At the TPSS level, Cd5S3Se2 (space group R3m) shows a calculated widest gap near the Fermi level of 0.933 eV and a calculated gap between filled and empty levels of 0.933 eV.
According to GGA-PBE, a neutral H interstitial in Bi2Ru2O7 (space group I41/amd) (44-atom cell) has a calculated gap between filled and empty levels of 0.000 eV.
At the GGA-PBE level, tetragonal GaAlAg2Te4 (space group I-4) shows a formation energy of -0.32 eV/atom.
According to HSE06@PBE, the orthorhombic RbO(100) surface (space group Immm) (slab thickness = 12.5 Å) has a calculated band gap of 2.44 eV.
At the SevenNet-0 (machine-learned potential) level, a Ti dopant on an Y site (TiY) (site 3 of 4) in orthorhombic InYN2 (space group Imm2) (on 1 of 8 sublattice sites) shows a substitution energy of 1.01 eV.
At the r²SCAN level, a two-dimensional structure of Co3ZnBr8 shows a mean distance to the nearest neighbour of 2.592 Å, a height between the outermost atoms of 2.877 Å, a lattice constant a of 7.493 Å, a mean distance from Co to its 6 nearest neighbours of 2.591 Å and a mean distance from Zn to its 6 nearest neighbours of 2.610 Å.
At the MACE-MPA-0 (machine-learned potential) level, the rhombohedral GaIn4Sb5(11-20) surface (space group R3m) (slab thickness = 4.6 Å) shows a surface energy of 0.33 J/m2.
According to GGA-PBE, a Te dopant on an As site (TeAs) (site 2 of 3) in monoclinic Al2PAs (space group Pm) (on 1 of 6 sublattice sites) has a substitution energy of 1.24 eV.
According to GGA-PBE, a neutral As monovacancy (VAs) in orthorhombic Al2Ga2P3As (space group Amm2) (32-atom simulation cell) (remark: doubtful) has a net spin moment of the cell of 0.201 μB and a largest spin moment on one atom of 0.022 μB.
At the LDA level, the (001) surface of Ag2CO3 (space group P21/m) (9.8 Å film) (remark: doubtful: it includes the strain energy of another functional's geometry) shows a surface energy of 0.66 J/m2.
At the r²SCAN+D3(BJ) level, tetragonal yttrium oxyiodide (space group P4/nmm) shows an elastic constant C44 of 10.20 GPa and a Poisson's ratio (Hill average) of 0.228.
At the optB88-vdW level, a Sr dopant on a La site (SrLa) in perovskite lanthanum rhodate (dopant: Sr, 25%) shows a calculated widest gap near the Fermi level of 0.529 eV and a calculated gap between filled and empty levels of 0.000 eV. In the lab, undoped LaRhO3 (Pnma) shows a band gap of 1.35 eV.
At the HSE06@PBE level, a two-dimensional structure of monoclinic ZnMgI4 (space group P2/m) (1-layer) shows an electron affinity of 3.82 eV.
At the r²SCAN+D3(BJ)-ATM level, CdH2 (space group Fm-3m) shows a formation energy of 0.51 eV/atom.
At the GGA-PBE level, the HP3-silicon disulfide(110) surface (slab thickness = 8.0 Å) shows a mean distance to the nearest neighbour of 2.080 Å, a distance between the film's outermost nuclei of 7.840 Å and a shortest distance between two atoms of 1.952 Å.
According to GGA-PBE, a neutral Na vacancy in Na3H6VO7 (space group R3) (34-atom cell, from the pure elements) has a formation energy of 4.37 eV.
According to GGA-PBEsol, tetragonal SnTiCaSrO6 (space group I-4) has a volume of 12.2 Å³/atom.
At the HSE06@PBE level, a slab model of the (110) surface of gallium antimonide (≈9-Å-thick layer) shows an ionization energy of 4.76 eV.
According to GGA-PBEsol, cubic K3Sb (space group Fm-3m) has a lattice constant a of 8.398 Å. Experiment gives it a = 8.493 Å (powder).
At the GGA-PBE level, the C1b PtMnSb(110) surface (slab thickness = 4.4 Å) shows a work function of 4.41 eV.
At the GGA-PBEsol level, a neutral Nb monovacancy (VNb) (next to 2 Ge and 8 Si) in monoclinic WNbGeSi3 (space group Pm) (24-atom simulation cell) shows a density of states within about 0.4 eV of the Fermi level of 0.329 states/eV per atom.
According to LDA+U, a sheet of ZnTiO2Cl2 (space group Pmm2) (1 layer) (remark: doubtful) has an ionization energy of 7.19 eV.
At the GGA-PBEsol level, the trigonal GaBP2(11-20) surface (space group P3m1) (slab thickness = 5.2 Å) shows a mean distance to the nearest neighbour of 2.026 Å, a distance between the film's outermost nuclei of 4.053 Å and a shortest distance between two atoms of 1.895 Å.
According to SevenNet-0 (machine-learned potential), a neutral Li monovacancy (VLi) in α-lithium aluminate (space group R-3m) (biaxially strained by -0.75% in the (0001) plane ({111} in cubic notation), cell of 28 atoms, elemental reference states) has a formation energy of 4.24 eV.
According to GGA-PBEsol, the cubic RuGe2(111) surface (space group Fm-3m) (slab thickness = 10.2 Å) has a density of states within about 0.2 eV of the Fermi level of 0.646 states/eV per atom.
At the GGA-PBEsol level, neutral Ti on the Mn site (TiMn) in pyrophanite (manganese titanate) (space group R-3) (40-atom simulation cell) shows a mean outward shift of the defect site's first shell of neighbours of -0.078 Å and a largest shift of a host atom of 0.094 Å.
At the optB88-vdW level, the rhombohedral GaInPSb(11-20) surface (space group R3m) (slab thickness = 8.4 Å) shows an electron affinity of 3.92 eV.
According to PET-OMat-S (machine-learned potential), monoclinic Mo2WTa (space group P2/m) has a bulk modulus of 249 GPa.
According to r²SCAN+D3(BJ), a neutral Nb monovacancy (VNb) (site 2 of 2) in orthorhombic MoWNb2Se8 (space group Pmm2) (24-atom simulation cell) (remark: doubtful: the cells may differ in a second way, such as a distortion that only some of them made, so their differences needn't come from the stated change) has a density of states within about 0.4 eV of the Fermi level of 0.517 states/eV per atom.
According to SevenNet-0 (machine-learned potential), neutral Si on the Mg site (SiMg) in akimotoite (magnesium metasilicate) (40-atom supercell, elemental reference states) has a formation energy of 5.10 eV.
At the r²SCAN level, C substituting for N (site 1 of 3) in HfZrTiN3 (space group Imm2) (16.7% C) shows a density of states within about 0.4 eV of the Fermi level of 0.320 states/eV per atom.
At the r²SCAN level, a two-dimensional structure of CdCl2-type magnesium chloride (4-layer stack) shows an electron affinity of 1.89 eV.